First-principles data

Neutral Ga on the Ag site in ordered AgIn$_{0.5}$Ga$_{0.5}$Te$_2$ (I$\bar{4}$2m, #121) (supercell of 32 atoms) was studied in hybrid DFT (HSE06), where its computed largest energy gap near the Fermi level equals 0.355 eV and its computed energy gap between occupied and unoccupied states equals 0.000 eV. In experiments on AgIn0.5Ga0.5Te2 (alloy, I-42d), the band gap is 1.12 eV (film, 295 K, optical absorption edge).
The (100) surface of BaCdBiF (P4/nmm) (9.3 Å film) was studied in r2SCAN+D3(BJ), where its CBM depth below vacuum equals 2.2 eV.
Neutral antisite Nb on the Ru sublattice (Nb_Ru) in Ru2WNbTa2 (Cmmm, no. 65) (24-atom cell, chemical potentials of the pure elements) was studied in rMS-RPBEl (remark: doubtful: it includes the strain energy of another functional's geometry), where its E$_f$ equals 0.0 eV.
Within r2SCAN+SOC, neutral Ge on the Ir site in Ca$_3$Ir$_4$Ge$_4$ (I$\bar{4}$3m, #217) (supercell of 33 atoms) is found to have an average DOS within approximately ±0.4 eV of the Fermi level of 0.270 states/eV per atom.
Neutral Li at an interstitial site in KNaTeBr$_6$ (P312, #149) (supercell of 27 atoms) was studied in DFT (r2SCAN), where its computed largest energy gap near the Fermi level equals 2.367 eV and its computed energy gap between occupied and unoccupied states equals 0.000 eV.
Within TM, a neutral Mg-on-Pt antisite (12-fold site) in MgPt5Sn (P4/mmm) (28-atom cell) is found to have an average DOS within approximately ±0.4 eV of the Fermi level of 0.472 states/eV per atom.
Within DFT (PBEsol), ScAu$_5$(10$\bar{1}$0) (P$\bar{6}$2m, #189) (film thickness 17.3 Å) is found to have an average DOS within approximately ±0.2 eV of the Fermi level of 0.516 states/eV per atom.
A (010) thin film of Pb$_3$Sn$_2$Se$_5$ (roughly 9 Å in thickness, a {100} face of the cubic parent, outermost tin substituted with germanium) was studied in hybrid DFT (HSE06), where its computed smallest direct gap equals 1.002 eV.
Within DFT (r2SCAN), a neutral S vacancy (2-fold site) in Tl2Sn2S3 (C2/c) (28-atom cell, from the pure elements) is found to have an E$_f$ of 2.2 eV.
Cd substituting for Au in Au3Cu (Pm-3m) (1 in 24) was studied in DFT (r2SCAN), where its ΔE$_{sub}$ equals -0.3 eV.
Zn substituting for B in BaSb2B2O7 (R32) (1 in 6) was studied in DFT (r2SCAN), where its ΔE$_{sub}$ equals 4.4 eV.
PbFCl-type terbium oxide chloride was studied in DFT (r2SCAN), where its magnetization M equals 2.0 μ_B/atom.
Nb$_3$Se (Pm$\bar{3}$n, #223) was studied in mBEEF, where its E$_{form}$ equals -0.2 eV per atom.
Rh$_2$CoAl$_3$(110) (P4/mmm, #123) (film thickness 8.3 Å) was studied in DFT (PBEsol), where its mean nearest-neighbor separation equals 2.475 Å, its distance between the top and bottom atomic planes of the slab equals 6.417 Å and its shortest interatomic distance equals 2.372 Å.
Within GW (G0W0 from r2SCAN), AlB$_5$N$_6$ (P$\bar{6}$2m, #189) is found to have a computed bandgap of 5.6 eV.
A neutral vacancy on the Zr sublattice (site 3 of 3) in Zr$_5$C$_4$N (Immm, #71) (30-site supercell, all Δμ = 0 relative to the elemental phases) was studied in r2SCAN+SOC (remark: doubtful: it includes the strain energy of another functional's geometry), where its E$_f$ equals 7.8 eV.
Within DFT (r2SCAN), LaCoPoO$_6$ (P312, #149) (remark: doubtful) is found to have a harmonic mean of the directional hole effective masses of 3.218 m₀.
Within hybrid DFT (HSE06), Na$_3$AuO$_2$(100) (P4$_2$/mnm, #136) (film thickness 4.8 Å) is found to have a mean nearest-neighbor separation of 2.121 Å, a distance between the top and bottom atomic planes of the slab of 4.828 Å and a shortest interatomic distance of 1.973 Å.
VTaC2 (C2/m) was studied in PET-MAD-S 1.6 (machine-learned potential), where its average volume per atom equals 10 Å³/atom.
Hf$_2$ZnC(10$\bar{1}$0) (P6$_3$/mmc, #194) (film thickness 14.0 Å) was studied in DFT-LDA, where its average DOS within approximately ±0.2 eV of the Fermi level equals 0.663 states/eV per atom.
Within optB88-vdW, the (0001) surface plane of CaIrO$_3$ (calcium iridate) (R$\bar{3}$, #148) (film thickness 4.8 Å) is found to have an electron work function of 1.6 eV.
SrCaZn2Cl8 (I-4) was studied in PBEsol+D3(BJ), where its m$_e$* equals 0.43 m₀.
Within r2SCAN+rVV10, Au replacing Ni in TiNiAg (I4mm, #107) (substituted fraction x = 1/9) is found to have a ΔE$_{sub}$ of 0.0 eV.
Within DFT (PBEsol), BaPt$_2$In(11$\bar{2}$0) (P6$_3$/mmc, #194) (film thickness 11.6 Å) (remark: doubtful) is found to have an average DOS within approximately ±0.2 eV of the Fermi level of 0.536 states/eV per atom.
Within hybrid DFT (HSE06), a (11$\bar{2}$0) thin film of GdPtP (around 10 angstroms thick, outermost gadolinium swapped out for yttrium) (remark: doubtful) is found to have an electron work function of 4.1 eV.
The (100) surface of Rb2AgBiCl6 (I4/m) (14.6 Å film) was studied in hybrid DFT (HSE06), where its mean nearest-neighbor separation equals 2.749 Å, its distance between the top and bottom atomic planes of the slab equals 13.84 Å and its shortest interatomic distance equals 2.445 Å.
Sc replacing Mg in AlB2-type magnesium diboride (P6/mmm, #191) (substituted fraction x = 1/24) was studied in r2SCAN+SOC, where its average DOS within approximately ±0.4 eV of the Fermi level equals 0.208 states/eV per atom.
Within DFT (PBEsol), La$_2$PdCuGe$_2$(11$\bar{2}$0) (P$\bar{6}$m2, #187) (film thickness 4.3 Å) is found to have an average DOS within approximately ±0.2 eV of the Fermi level of 1.139 states/eV per atom.
Within hybrid DFT (HSE06), the (110) surface of MgYAu2 (P4/mmm) (4.8 Å film) (remark: doubtful) is found to have an average DOS within approximately ±0.2 eV of the Fermi level of 0.625 states/eV per atom.
A neutral Pt-on-Ni antisite (14-fold site) in RuPt2Ni2Al5 (P4mm) (40-atom cell, from the pure elements) was studied in DFT (PBEsol), where its E$_f$ equals -0.7 eV.
Within DFT (r2SCAN), Hg replacing Al in antiperovskite Y$_3$AlC (substituted fraction x = 1/8) is found to have a computed energy gap between occupied and unoccupied states of 0.000 eV.
Within DFT (r2SCAN), PtCu$_3$(0001) (P6$_3$/mmc, #194) (film thickness 10.6 Å) (remark: doubtful) is found to have an average DOS within approximately ±0.2 eV of the Fermi level of 0.395 states/eV per atom.